{"formula": "Sc₂WB₆", "sg": "R3̄m", "case": "temperature: 600, bands: hse06, doping: 20", "xc": "Boltzmann transport in two models of scattering (r²SCAN's bands fitted to HSE06's, with spin-orbit coupling)", "dual-sign Seebeck coefficient at 600 K [uV/K]": -30}
{"formula": "K₂GeO₃", "sg": "Cmc2₁", "xc": "r²SCAN0", "formation enthalpy [eV per atom]": -1.92}
{"formula": "Na2CaNb4O8", "sg": "Cmce", "xc": "HSE06 hybrid DFT", "net spin moment [μB/atom]": 0.00}
{"formula": "Ag₂CuPTeSe₃(010)", "sg": "Pmn2₁", "xc": "r2SCAN meta-GGA", "valence band maximum below the vacuum level [eV]": 4.83}
{"formula": "Ti₉B₂N₈", "sg": "R3̄m", "xc": "r2SCAN meta-GGA", "hyperbolic bandwidth [eV]": 0.00, "C* (CIE L*C*h)": 24, "CIE 1976 lightness (L*)": 76, "a* (redness/greenness)": 7, "b* value": 23, "smallest eigenvalue of the plasma frequency tensor [eV]": 4.82}
{"formula": "Cr₂TiV₂O₁₀", "sg": "P1̄", "xc": "r²SCAN+U", "ρ_calc [g/cc]": 3.92, "decomposition energy (negative if stable) [meV/atom]": 34}
{"formula": "HfTi₂Nb₄", "sg": "R3̄m", "xc": "r2SCAN meta-GGA", "remark": "the magnetic order is undecided", "net spin moment [μB/atom]": 0.13}
{"formula": "WS₂", "sg": "R3m", "xc": "HSE06+D3", "V/N [Å^3/atom]": 16.7, "experimental value": "volume 17.74 Å³/atom (diffraction)"}
{"formula": "Cs₂LuGaO₄(100)", "sg": "Cc", "xc": "r2SCAN meta-GGA", "surface energy [J/m2]": 0.56}
{"formula": "HfZrOs₂", "sg": "Fm3̄m", "xc": "DFT (PBEsol)", "smallest principal value of the phonon-limited resistivity tensor at room temperature with spin-orbit coupling (SOC) [μΩ·cm]": 4.77, "maximum-to-minimum directional resistivity ratio including the spin-orbit interaction": 1.00, "phonon contribution to the resistivity at 77 K (Ziman formula, spin-orbit effects included) [μΩ·cm]": 0.66, "temperature coefficient of the phonon-limited resistivity at room temperature with spin-orbit coupling [% per K]": 0.367, "Drude electron collision time at room temperature with spin-orbit effects included [fs]": 52.8, "PBEsol plasma energy including spin-orbit coupling [eV]": 4.41}
{"formula": "Bi8Te", "sg": "Pnma", "xc": "vdW-DF3-opt2", "net spin moment [μB/atom]": 0.00}
{"formula": "Ca3Bi2Sc3Se4", "sg": "P-3m1", "case": "(01-14) surface", "xc": "r²SCAN+rVV10", "surface energy [J/m2]": 0.58}
{"formula": "ZrOsSb", "sg": "F-43m", "xc": "r2SCAN meta-GGA", "bulk modulus [GPa]": 159}
{"formula": "Li₅BaYCdBiSb₃", "sg": "P3m1", "xc": "r2SCAN meta-GGA", "V/N [Å^3/atom]": 24.9}
{"formula": "MnFeNi₂B₃", "sg": "Pnma", "xc": "r2SCAN meta-GGA", "ρ_calc [g/cc]": 7.25, "cohesive energy [eV per atom]": 5.39, "N(EF) [per eV per atom]": 0.44}
{"formula": "GaAl₄N₅", "sg": "R3m", "case": "temperature: 300, grain: 20", "xc": "r2SCAN meta-GGA", "κL along c at room temperature (r2SCAN-BTE) [W/mK]": 64.76}
{"formula": "AgCuGeSe₃", "sg": "Cc", "xc": "r2SCAN meta-GGA", "net spin moment [μB/atom]": 0.00}
{"formula": "LaY₃NiTe₄", "sg": "R3m", "xc": "r2SCAN meta-GGA", "formation enthalpy [eV per atom]": -1.33}
{"formula": "Na₄NbO₄", "sg": "I4̄2m", "xc": "r2SCAN meta-GGA", "net spin moment [μB/atom]": 0.00}
{"formula": "NaLiHgGeSe4", "sg": "I-4", "xc": "r²SCAN+rVV10", "ρ_calc [g/cc]": 4.94, "decomposition energy (negative if stable) [meV/atom]": 8, "cohesive energy [eV per atom]": 3.02}
{"formula": "α-CF4", "sg": "C2/c", "xc": "the Bethe-Salpeter equation for an X-ray absorption spectrum (on r²SCAN's bands)", "remark": "at one of F's 2 sites", "Bethe–Salpeter F 1s photoabsorption cross section at the lowest-energy peak [Mb]": 3.77}
{"formula": "MgMnO₃ ilmenite", "case": "temperature: 300", "xc": "r²SCAN+U", "remark": "without scattering by spins", "phonon thermal conductivity κph in the direction where it is highest, from the Boltzmann equation with r2SCAN+U at room temperature [W/mK]": 24.42, "average κL at room temperature without isotope scattering (r2SCAN+U, phonon BTE) [W/mK]": 22.68, "lattice thermal conductivity along the a axis at room temperature from the Boltzmann transport equation with r2SCAN+U [W/mK]": 24.42, "lattice contribution to the thermal conductivity along b at room temperature (Peierls–Boltzmann equation, r2SCAN with a Hubbard U correction) [W/mK]": 24.42, "κph ∥ c (300 K, BTE, r2SCAN with Hubbard U) [W/mK]": 18.26}
{"formula": "RuBe₄Si", "sg": "F4̄3m", "case": "temperature: 300", "xc": "Boltzmann equation in PET-MAD, on a structure that the potential relaxed and DFT didn't", "average phonon broadening relative to mode frequency at room temperature from the BTE with a machine-learning force field [%]": 0.91, "proportion of lattice thermal conductivity due to interband phonon tunnelling at room temperature (Boltzmann transport, machine-learned interatomic potential) [%]": 2.14, "fraction of the scattering of heat-carrying phonons arising from four-phonon (4ph) processes at room temperature in a Boltzmann transport calculation with a machine learning interatomic potential (MLIP) [%]": 4.5, "mean free path above which phonons carry half of the heat at room temperature (Boltzmann transport, machine-learned potential) [nm]": 31.3}
{"formula": "TiTaVO6", "sg": "P42nm", "case": "temperature: 300", "xc": "Boltzmann equation in r²SCAN+U", "remark": "without scattering by spins", "average lattice thermal conductivity at room temperature (r2SCAN+U) [W/mK]": 4.96, "κ_lat along the lowest-conductivity axis (T = 300 K, BTE, r²SCAN+U) [W/mK]": 4.78, "κL,max/κL,min at room temperature from the r²SCAN+U phonon BTE": 1.12}